ordered Sc0.5Al0.5N (P4/mmm)
functional: PET-OMAD-S (machine-learned potential)
average volume per atom: 9.9 A^3/atom

W (Im-3m), -2% biaxial strain in the (001) plane
functional: DFT-PBEsol
average volume per atom: 15.4 A^3/atom
measured: unstrained W (Im-3m): volume 15.85 Å³/atom (diffraction)

Re3B (Cmcm), at 8 GPa
functional: DFT-PBE
average volume per atom: 12.2 A^3/atom
measured: Re3B (Cmcm) at ambient pressure: volume 12.21 Å³/atom (diffraction)

Mg2 Nb1 O6 Sc1 (P4/mmm)
functional: DFT-r2SCAN
average volume per atom: 12.5 A^3/atom

Mo3 Re1 S8 (P-6m2)
functional: GFN1-xTB (tight binding)
remark: doubtful: it relaxed to a cell whose proportions differ from the given one's by over 8%
average volume per atom: 17.8 A^3/atom

Ge1 Hf3 O8 (Amm2)
functional: DFT-PBEsol
average volume per atom: 10.7 A^3/atom

In1 N1 (P-6m2)
functional: DFT-PBE
average volume per atom: 13.6 A^3/atom
measured: In1 N1 (P63mc): volume 15.39 Å³/atom (diffraction)

Bi1 La1 (Fm-3m)
functional: DFT-PBEsol
average volume per atom: 35.2 A^3/atom

Si
functional: optB88-vdW
average volume per atom: 20.4 A^3/atom
measured: volume 20.02 Å³/atom (diffraction)

Ag1 Ni3 (Cmmm)
functional: MACE-MPA-0 (machine-learned potential)
average volume per atom: 12.6 A^3/atom

Si3C5 (P-43m), -1.5% biaxial strain in the (001) plane
functional: SevenNet-l3i5 (machine-learned potential)
average volume per atom: 9.2 A^3/atom

tapiolite FeTa2O6, ISPIN = 1
functional: DFT-PBEsol
average volume per atom: 10.8 A^3/atom
measured: FeTa2O6 (P42/mnm): volume 11.52 Å³/atom (diffraction)

As1 Ga1 In2 Sb2 (Pmn21), uniaxially strained by +2.4% along [100]
functional: DFT-PBEsol
average volume per atom: 30.7 A^3/atom

Cd1 Pb1 Se6 W6 (P-6)
functional: GFN1-xTB (tight binding)
average volume per atom: 20.9 A^3/atom

WMoS3Se (P3m1), +0.8% biaxial strain in the (0001) plane
functional: rev-vdW-DF2
average volume per atom: 18.8 A^3/atom

ordered ZnSe0.5Te0.5 (Pm), -1.5% equibiaxial strain in (001)
functional: DFT-r2SCAN
average volume per atom: 25.0 A^3/atom

AgFeZrF7 (Cmcm)
functional: PBE+U
average volume per atom: 14.6 A^3/atom

corundum-type Ti2O3
functional: PET-OMat-S (machine-learned potential)
average volume per atom: 10.6 A^3/atom
measured: volume 10.44 Å³/atom (diffraction)

Ag2 Cd1 O4 Sn1 (P4mm)
functional: rVV10
average volume per atom: 15.9 A^3/atom

Ni1 Pd2 Pt1 Si4 (Pm)
functional: DFT-PBE
average volume per atom: 14.5 A^3/atom

Ta5Ge3 (I4/mcm)
functional: DFT-PBE
average volume per atom: 16.8 A^3/atom

ottemannite Sn2S3 (Pnma), +1% biaxial strain in the (010) plane
functional: DFT (LDA)
average volume per atom: 22.4 A^3/atom
measured: unstrained Sn2S3 (Pnma): volume 23.34 Å³/atom (diffraction)

Al1 In1 Mg1 O4 (R3m), -0.8% equibiaxial strain in (0001)
functional: MACE-MPA-0 (machine-learned potential)
average volume per atom: 11.4 A^3/atom

MgZnO2 (R3m), +2.4% uniaxial strain along [11-20]
functional: rigid-ion Morse (force field)
average volume per atom: 11.9 A^3/atom